Computed values

Compound  Symmetry  System  Method  Remark  Result  observed
LuPO<sub>4</sub>  P6<sub>2</sub>22, No. 180  -  HSE06, on the structure from r²SCAN, of the electrons alone, at long wavelengths  -  n<sub>HSE06</sub> 1.649; HSE06 birefringence 0.075  LuPO4 (I41/amd): refractive index 1.855 (at 589 nm, along c)
4Hb-TaSe<sub>2</sub>  -  wavelength: 633, thickness: 200  DFT-r2SCAN  -  lowest principal plasma energy 1.00 eV; reflectance R at λ = 633 nm 25 %; negative of the ratio of the real to the imaginary part of the permittivity at 633 nm 0.00; L* 56; CIELAB red–green component 5; CIE b* -5  -
Co<sub>4</sub>LaGe<sub>3</sub>P<sub>9</sub>  R3, No. 146  -  DFT-r2SCAN  -  volume per atom 15 Å³/atom  -
ZnLa<sub>2</sub>Ge<sub>6</sub>  Amm2, No. 38  -  DFT-r2SCAN  -  transport spin polarization (negative if minority spins dominate) 0.0 %; min. plasma freq. over all directions 2.00 eV; ω<sub>p</sub> (maximum over directions) 4.41 eV; ρλ 25.8 10⁻¹⁶ Ω m²; best-axis ρλ product 17.8 10⁻¹⁶ Ω m²; highest ρλ among the transport axes 60.7 10⁻¹⁶ Ω m²  -
BaB<sub>2</sub>O<sub>4</sub>  C2, No. 5  -  r²SCAN+rVV10  -  lowest optical phonon frequency 80 cm⁻¹; frequency of the highest optical mode at the Γ point (LO–TO splitting included) 1565 cm⁻¹; summed width of the hyperbolic frequency windows 544 cm⁻¹  -
BiBa<sub>3</sub>N  P6<sub>3</sub>/mmc, No. 194  -  DFT-HSE06  -  computed band gap E<sub>g</sub> 1.4 eV  -
Tc<sub>2</sub>O<sub>7</sub>  Pbca, No. 61  -  r²SCAN+rVV10  -  E<sub>form</sub> -1.4 eV/atom  formation enthalpy -1114 kJ/mol
RbBeNbO4  P21  -  r²SCAN, of the electrons alone, at long wavelengths  -  refractive index n 1.744; double refraction 0.049  -
GaBa  Cmcm, No. 63  -  DFT-r2SCAN  the magnetic order is undecided  largest atomic magnetic moment 0.10 μB; magnetic polarization J 0.09 T; abs(P(E<sub>F</sub>)) 5 %; energy of the lowest non-ferromagnetic order relative to the ferromagnetic state 3.7 meV per magnetic atom  -
PdBa  Fm-3m, No. 225  -  DFT-r2SCAN  -  E<sub>form</sub> -0.5 eV/atom  -
RbNa2  P4/nmm  -  phonons alone in r²SCAN, at 300 K  -  r2SCAN electron mean free path at 300 K 13.6 nm  -
CaPt2Zn3  P6/mmm  -  phonons alone in PBEsol, at 300 K  -  300 K mean free path of conduction electrons 12.6 nm  -
Pd<sub>3</sub>YB<sub>2</sub>  P6/mmm, No. 191  -  DFT-r2SCAN  the magnetic order is undecided  net magnetic moment μ 0.0 μB/atom  -
LiSi<sub>2</sub>As<sub>3</sub>  Cmc2<sub>1</sub>, No. 36  temperature: 300, grain: 50  DFT-r2SCAN  -  lattice contribution to the thermal conductivity at 300 K, maximized over direction (Boltzmann equation, r2SCAN functional) 16.12 W/(m K); isotropic average of the lattice thermal conductivity tensor at 300 K without isotopic disorder (phonon Boltzmann equation, r2SCAN meta-GGA) 15.28 W/(m K); 4ph scattering rate Γ<sub>4ph</sub> normalised by the total rate for heat-carrying modes at 300 K (BTE with r2SCAN force constants) 14 %; Λ<sub>50</sub> at 300 K (phonon BTE, r2SCAN) 98.8 nm; lattice contribution to the thermal conductivity along a at 300 K (Boltzmann transport, r2SCAN functional) 14.66 W/(m K); phonon thermal conductivity along b at 300 K from r²SCAN Boltzmann transport calculations 14.70 W/(m K)  -
Zn<sub>3</sub>MgLiP<sub>3</sub>  Cm, No. 8  -  r²SCAN+rVV10  -  maximum electromechanical coupling coefficient k_t² 6.6 %; piezoelectric charge coefficient d<sub>33</sub> along the direction of its maximum 11.8 pC/N; highest longitudinal piezoelectric stress constant 1.16 C m⁻²; largest g<sub>33</sub> over all crystal orientations 72.8 mV m/N; hydrostatic charge constant (d<sub>h</sub>) 1.1 pC/N; largest shear piezoelectric strain constant 20.0 pC/N  -
LaLiO<sub>2</sub>  R-3m, No. 166  -  r²SCAN+U  -  computed direct band gap 3.89 eV  -
In<sub>3</sub>Cd  Pm-3m, No. 221  -  DFT-r2SCAN  -  E<sub>form</sub> 0.0 eV/atom  -
Li2MgPdO3  Pmmn  -  DFT-r2SCAN  -  volume per atom 10 Å³/atom  -
Ga<sub>2</sub>InLuO<sub>6</sub>  P-1, No. 2  -  DFT-r2SCAN  -  E<sub>form</sub> -2.5 eV/atom  -
Tc<sub>2</sub>TiSi  Fm-3m, No. 225  -  isotropic Eliashberg theory in r²SCAN  -  r2SCAN superconducting transition temperature from isotropic Eliashberg theory 5.4 K  -
Cu2Sb  P4/nmm  compare: elements  DFT-PBEsol  -  volume V from the PBE functional revised for solids (PBEsol) 15.76 Å³/atom; E<sub>form</sub> at the PBEsol level 0.007 eV/atom  volume 16.28 Å³/atom (diffraction), formation enthalpy -12 kJ/mol, or -0.04 eV/atom (thermochemical compilation)
ZnCaN  P4/nmm, No. 129  -  DFT-PBEsol  -  net magnetic moment μ 0.0 μB/atom  -
Mg<sub>7</sub>Sc  Im-3m, No. 229  -  DFT-r2SCAN  -  E<sub>form</sub> 0.0 eV/atom  -
SrNaBO<sub>3</sub>  Pnma, No. 62  -  DFT-HSE06  -  high-frequency dielectric constant ε<sub>∞</sub> 2.71; lowest zone-center optical phonon frequency 65 cm⁻¹; frequency of the highest optical mode at the Γ point (LO–TO splitting included) 1383 cm⁻¹  -